Relaxed structures from a DFT study of Cu on Ga's site in GaP (F-43m)

They can include metastable forms and reference structures, such as a clean host or a free molecule. Learned potentials proposed many of the starting structures, and made any amorphous part.

A periodic cell (CuGa26P27, charge +2), relaxed in r2SCAN:
54
Lattice="-8.178 0 8.178 0 8.178 8.178 -8.178 8.178 0" pbc="T T T"
Ga -2.753 0.029 2.731
Ga -2.728 5.432 2.714
Ga -8.184 5.499 2.713
Ga -5.43 8.166 2.749
Ga -8.197 10.861 2.704
P -4.096 4.072 4.084
P -6.816 6.799 4.103
P -9.549 9.52 4.102
Ga -5.449 0.028 5.428
Ga -2.728 2.746 5.448
Ga -5.468 5.43 5.452
Ga -10.905 5.453 5.453
Ga -8.181 8.174 5.46
Ga -5.465 10.906 5.454
P -6.839 4.039 6.815
P -9.542 6.794 6.814
P -4.12 6.807 6.799
P -12.253 9.52 6.808
P -6.827 9.535 6.814
P -9.542 12.278 6.814
Ga -2.728 5.503 8.148
Cu -8.186 0.032 8.17
Ga -5.474 2.683 8.154
Ga -8.187 5.436 8.171
Ga -13.648 5.5 8.179
Ga -10.896 8.174 8.177
Ga -5.475 8.176 8.17
Ga -8.185 10.918 8.172
Ga -2.73 10.865 8.163
P -9.543 4.04 9.52
P -12.252 6.799 9.54
P -6.83 6.793 9.528
P -14.999 9.396 9.537
P -9.543 9.536 9.53
P -4.115 9.526 9.533
P -12.274 12.246 9.535
P -6.831 12.281 9.527
P -9.523 15.061 9.515
Ga -5.473 5.444 10.883
Ga -8.187 8.177 10.883
Ga -10.903 10.906 10.891
Ga -5.471 10.93 10.888
P -9.557 6.808 12.24
P -6.823 9.527 12.244
P -12.277 9.544 12.257
P -15.001 12.245 12.262
P -9.553 12.254 12.256
P -12.279 14.954 12.257
Ga -8.202 5.502 13.625
Ga -10.936 8.184 13.599
Ga -8.2 10.863 13.628
P -9.541 9.404 14.994
P -12.277 12.254 14.982
P -15.021 15.06 15.012

A periodic cell (CuGa26P27, charge +2, atomic moments summing to 1.2 μB), relaxed in r2SCAN:
54
Lattice="-8.178 0 8.178 0 8.178 8.178 -8.178 8.178 0" pbc="T T T"
Ga -5.481 5.484 0.008
Ga -2.71 0.029 2.727
Ga -5.438 2.743 2.713
Ga -0.01 2.729 2.728
Ga -8.168 5.464 2.74
Ga -5.466 8.201 2.735
P -4.088 4.081 4.092
P -6.817 6.803 4.111
P -9.54 9.538 4.107
Ga -8.169 2.734 5.445
Ga -5.469 0.032 5.451
Ga -2.736 2.741 5.461
Ga -10.901 5.457 5.455
Ga -5.441 5.463 5.458
Ga -8.178 8.189 5.462
P -6.816 4.077 6.819
P -9.544 6.801 6.822
P -4.072 6.817 6.811
P -12.273 9.53 6.822
P -6.814 9.531 6.824
P -9.535 12.259 6.812
Cu -8.185 0.02 8.182
Ga -10.871 2.715 8.163
Ga -5.482 2.71 8.182
Ga -8.177 5.459 8.178
Ga -2.697 5.485 8.168
Ga -10.906 8.185 8.178
Ga -5.446 8.187 8.176
Ga -8.178 10.915 8.178
P -9.539 4.077 9.539
P -12.28 6.812 9.548
P -6.811 6.803 9.536
P -15.047 9.468 9.536
P -9.545 9.53 9.539
P -4.078 9.532 9.533
P -12.263 12.259 9.541
P -6.823 12.257 9.548
P -9.475 15.016 9.541
Ga -10.911 5.461 10.896
Ga -5.456 5.457 10.899
Ga -8.175 8.19 10.891
Ga -10.904 10.912 10.902
P -9.54 6.808 12.25
P -6.814 9.539 12.249
P -12.268 9.536 12.27
P -14.984 12.255 12.266
P -9.55 12.253 12.273
P -12.268 14.974 12.268
Ga -8.195 5.468 13.617
Ga -10.881 8.213 13.623
Ga -13.63 10.913 13.632
P -9.471 9.475 15
P -12.273 12.261 14.997
P -15.054 15.022 15.003

A periodic cell (CuGa26P27, charge +1, atomic moments summing to 0.6 μB), relaxed in r2SCAN:
54
Lattice="-8.178 0 8.178 0 8.178 8.178 -8.178 8.178 0" pbc="T T T"
Ga -2.724 0.03 2.719
Ga -5.461 2.743 2.724
Ga -8.189 5.488 2.721
Ga -2.73 5.454 2.73
P -4.094 4.078 4.094
P -6.815 6.809 4.1
P -9.539 9.535 4.099
Ga -5.468 0.034 5.464
Ga -2.726 2.745 5.456
Ga -10.908 5.459 5.457
Ga -5.457 5.455 5.456
Ga -8.177 8.181 5.46
P -6.824 4.068 6.82
P -9.544 6.808 6.819
P -4.1 6.815 6.815
P -12.264 9.537 6.824
P -6.82 9.545 6.817
P -9.542 12.273 6.823
Cu -8.188 0.044 8.175
Ga -5.475 2.712 8.188
Ga -13.648 5.491 8.181
Ga -8.18 5.455 8.177
Ga -2.714 5.498 8.178
Ga -10.903 8.182 8.184
Ga -5.464 8.184 8.176
Ga -8.181 10.918 8.182
P -9.539 4.073 9.537
P -12.262 6.809 9.549
P -6.823 6.81 9.541
P -15.017 9.443 9.529
P -9.546 9.544 9.542
P -4.098 9.536 9.535
P -12.271 12.263 9.546
P -6.822 12.273 9.544
P -9.498 15.04 9.513
Ga -8.174 2.715 10.89
Ga -5.461 5.461 10.901
Ga -13.627 8.195 10.916
Ga -8.186 8.186 10.9
Ga -10.91 10.914 10.908
P -9.549 6.816 12.263
P -12.273 9.543 12.269
P -6.826 9.539 12.266
P -14.996 12.266 12.272
P -9.549 12.264 12.269
P -12.274 14.983 12.271
Ga -8.184 5.497 13.648
Ga -10.912 8.209 13.63
Ga -13.633 10.916 13.632
Ga -8.207 10.892 13.648
P -9.521 9.453 15.019
P -12.273 12.265 14.995
P -15.031 15.04 15.042
Ga -10.893 10.894 16.34

A periodic cell (CuGa26P27, charge +2), relaxed in HSE06 with forces of up to 0.15 eV/Å left:
54
Lattice="-8.178 0 8.178 0 8.178 8.178 -8.178 8.178 0" pbc="T T T"
Ga -2.764 0.045 2.74
Ga -2.726 5.422 2.711
Ga -8.178 5.499 2.715
Ga -8.198 10.857 2.71
Ga -5.417 8.155 2.763
P -4.097 4.072 4.082
P -6.815 6.799 4.108
P -9.551 9.523 4.108
Ga -5.439 0.044 5.415
Ga -2.77 8.169 5.41
Ga -2.728 2.753 5.45
Ga -5.47 5.421 5.452
Ga -8.182 8.172 5.463
Ga -5.475 10.907 5.455
P -6.84 4.036 6.819
P -9.544 6.791 6.812
P -4.125 6.802 6.799
P -12.249 9.521 6.806
P -6.832 9.537 6.816
P -9.541 12.282 6.815
Ga -2.725 5.506 8.146
Cu -8.189 0.047 8.166
Ga -5.47 2.679 8.151
Ga -8.188 5.435 8.17
Ga -13.644 5.501 8.184
Ga -10.893 8.171 8.176
Ga -5.48 8.173 8.167
Ga -8.184 10.922 8.173
Ga -2.731 10.863 8.17
P -9.535 4.035 9.519
P -12.247 6.799 9.542
P -6.832 6.793 9.526
P -9.541 9.537 9.525
P -4.124 9.527 9.53
P -12.276 12.25 9.532
P -6.829 12.286 9.528
P -9.536 15.068 9.534
P -14.984 9.385 9.555
Ga -5.474 5.448 10.882
Ga -8.19 8.173 10.879
Ga -10.9 10.907 10.883
Ga -5.472 10.932 10.888
P -9.558 6.802 12.235
P -6.828 9.528 12.236
P -12.275 9.557 12.259
P -15.003 12.252 12.26
P -9.55 12.252 12.253
P -12.275 14.949 12.259
Ga -8.204 5.504 13.629
Ga -8.195 10.863 13.627
Ga -10.904 13.621 13.633
P -9.56 9.4 14.974
P -12.28 12.249 14.985
P -15.001 15.067 14.999

A periodic cell (CuGa26P27, charge +1, net moment 1 μB), relaxed in HSE06 with forces of up to 0.10 eV/Å left:
54
Lattice="-8.178 0 8.178 0 8.178 8.178 -8.178 8.178 0" pbc="T T T"
Ga -2.724 0.047 2.721
Ga -5.46 2.747 2.728
Ga -8.178 5.485 2.727
Ga -8.173 10.887 2.714
P -4.09 4.088 4.09
P -6.807 6.809 4.103
P -9.54 9.541 4.105
Ga -5.466 0.046 5.459
Ga -2.73 2.75 5.458
Ga -5.462 5.444 5.463
Ga -10.905 5.463 5.46
Ga -8.175 8.18 5.459
Ga -5.46 10.914 5.458
P -6.834 4.06 6.824
P -9.539 6.812 6.823
P -4.1 6.814 6.806
P -12.26 9.536 6.825
P -6.822 9.542 6.821
P -9.541 12.276 6.819
Cu -8.189 0.047 8.177
Ga -8.185 5.449 8.183
Ga -13.641 5.487 8.188
Ga -2.718 5.495 8.169
Ga -10.902 8.178 8.19
Ga -5.458 8.182 8.174
Ga -13.651 10.888 8.185
Ga -8.182 10.918 8.182
P -9.54 4.055 9.533
P -6.824 6.814 9.537
P -15.006 9.442 9.537
P -9.542 9.542 9.543
P -4.1 9.544 9.534
P -12.273 12.267 9.546
P -6.82 12.274 9.543
P -9.509 15.027 9.527
P -12.263 6.811 9.556
Ga -10.898 5.448 10.899
Ga -5.464 5.465 10.901
Ga -13.621 8.196 10.924
Ga -8.19 8.179 10.903
Ga -10.906 10.915 10.904
P -9.558 6.815 12.266
P -6.833 9.543 12.262
P -12.273 9.553 12.269
P -14.996 12.266 12.271
P -9.55 12.27 12.266
P -12.271 14.987 12.269
Ga -8.189 5.495 13.642
Ga -10.917 8.211 13.625
Ga -8.214 10.892 13.645
P -9.529 9.452 15.007
P -12.275 12.268 14.992
P -15.018 15.029 15.031
Ga -10.895 10.89 16.331

A periodic cell (CuGa26P27, charge +2), relaxed in DD-RSH-CAM with forces of up to 0.12 eV/Å left:
54
Lattice="-8.178 0 8.178 0 8.178 8.178 -8.178 8.178 0" pbc="T T T"
Ga -2.767 0.046 2.744
Ga -2.724 5.419 2.71
Ga -8.179 5.5 2.714
Ga -8.197 10.856 2.708
Ga -5.415 8.154 2.764
P -4.097 4.072 4.082
P -6.814 6.797 4.109
P -9.551 9.525 4.109
Ga -5.435 0.044 5.411
Ga -2.77 8.17 5.411
Ga -2.727 2.754 5.451
Ga -5.471 5.419 5.453
Ga -8.181 8.172 5.462
Ga -5.477 10.908 5.457
P -6.842 4.035 6.818
P -9.543 6.792 6.813
P -4.127 6.801 6.797
P -12.247 9.523 6.806
P -6.832 9.537 6.816
P -9.541 12.283 6.815
Ga -2.725 5.506 8.146
Cu -8.186 0.041 8.17
Ga -8.188 5.434 8.17
Ga -13.645 5.502 8.183
Ga -10.894 8.171 8.176
Ga -5.479 8.173 8.168
Ga -13.65 10.856 8.152
Ga -8.184 10.924 8.173
Ga -2.728 10.861 8.167
P -9.536 4.034 9.518
P -12.246 6.797 9.543
P -6.833 6.794 9.525
P -9.54 9.537 9.525
P -4.125 9.53 9.531
P -12.276 12.25 9.53
P -6.829 12.288 9.527
P -9.547 15.065 9.542
P -14.977 9.393 9.56
Ga -5.475 5.446 10.881
Ga -8.189 8.173 10.88
Ga -10.899 10.908 10.881
Ga -5.472 10.934 10.887
P -9.56 6.802 12.234
P -6.827 9.531 12.235
P -12.275 9.561 12.259
P -15.006 12.251 12.26
P -9.548 12.252 12.253
P -12.275 14.944 12.258
Ga -8.203 5.505 13.629
Ga -8.199 10.86 13.63
Ga -10.902 13.62 13.634
P -9.562 9.401 14.973
P -12.28 12.249 14.986
P -14.993 15.064 14.988

A periodic cell (CuGa26P27, charge +1, net moment 1 μB), relaxed in DD-RSH-CAM:
54
Lattice="-8.178 0 8.178 0 8.178 8.178 -8.178 8.178 0" pbc="T T T"
Ga -2.729 0.042 2.726
Ga -2.721 5.439 2.724
Ga -8.199 5.492 2.728
Ga -5.44 8.183 2.743
P -4.098 4.073 4.095
P -6.815 6.806 4.107
P -9.54 9.539 4.104
Ga -5.459 0.043 5.458
Ga -2.713 2.759 5.467
Ga -5.467 5.444 5.466
Ga -10.909 5.466 5.456
Ga -8.178 8.184 5.464
P -6.826 4.049 6.822
P -9.542 6.805 6.824
P -4.108 6.809 6.814
P -12.258 9.545 6.82
P -6.816 9.548 6.815
P -9.535 12.29 6.831
Cu -8.182 0.058 8.182
Ga -8.181 5.443 8.178
Ga -13.637 5.493 8.168
Ga -2.728 5.494 8.196
Ga -10.904 8.186 8.185
Ga -5.465 8.185 8.178
Ga -13.649 10.887 8.208
Ga -8.181 10.921 8.182
P -9.538 4.054 9.535
P -12.253 6.803 9.55
P -6.827 6.806 9.541
P -9.549 9.548 9.546
P -4.104 9.542 9.537
P -12.277 12.26 9.54
P -6.83 12.291 9.535
P -14.985 9.471 9.561
P -9.553 15.009 9.554
Ga -5.456 5.468 10.905
Ga -8.187 8.19 10.902
Ga -16.333 10.89 10.894
Ga -10.914 10.921 10.913
Ga -5.471 10.933 10.892
P -9.549 6.807 12.254
P -12.273 9.533 12.269
P -6.824 9.544 12.261
P -14.999 12.263 12.264
P -9.543 12.265 12.274
P -12.272 14.997 12.271
Ga -8.168 5.492 13.634
Ga -10.924 8.187 13.616
Ga -13.628 10.922 13.628
Ga -8.217 10.89 13.644
P -9.564 9.479 14.979
P -12.268 12.266 15
P -14.989 15.008 14.988
Ga -10.897 10.892 16.329

A periodic cell (CuGa26P27), relaxed in DD-RSH-CAM:
54
Lattice="-8.178 0 8.178 0 8.178 8.178 -8.178 8.178 0" pbc="T T T"
Cu -0.004 0.005 0.002
P -4.098 4.082 4.087
P -6.815 6.809 4.08
P -9.54 9.538 4.075
Ga -2.745 2.711 5.445
Ga -8.181 8.178 5.441
Ga -5.463 5.455 5.455
Ga -0.01 5.456 5.457
P -6.827 4.081 6.817
P -9.55 6.82 6.815
P -4.086 6.808 6.805
P -12.295 9.535 6.825
P -6.818 9.535 6.809
P -9.558 12.242 6.804
Ga -5.475 2.736 8.208
Ga -8.188 5.457 8.177
Ga -2.72 5.459 8.178
Ga -10.926 8.178 8.184
Ga -5.448 8.178 8.17
Ga -8.188 10.899 8.176
Ga -5.476 13.635 8.173
P -9.548 4.08 9.537
P -12.29 6.81 9.546
P -6.823 6.819 9.538
P -15.01 9.541 9.54
P -9.556 9.536 9.545
P -4.08 9.536 9.53
P -6.818 12.243 9.548
P -12.268 12.272 9.54
P -9.516 14.966 9.513
Ga -8.158 2.739 10.895
Ga -10.913 5.456 10.896
Ga -5.459 5.461 10.904
Ga -13.655 8.214 10.89
Ga -8.195 8.176 10.912
Ga -2.703 8.173 10.874
Ga -10.922 10.908 10.911
Ga -5.454 10.889 10.907
Ga -8.189 13.634 10.896
P -9.561 6.808 12.273
P -12.274 9.523 12.267
P -6.836 9.537 12.277
P -15 12.271 12.274
P -9.55 12.27 12.26
P -12.275 14.997 12.267
Ga -10.896 8.213 13.644
Ga -13.629 10.908 13.622
Ga -8.217 10.914 13.639
Ga -10.915 13.637 13.627
Ga -5.495 8.173 13.656
P -9.538 9.536 14.996
P -12.281 12.271 14.993
P -15.036 14.964 15.016
Ga -10.899 10.91 16.323
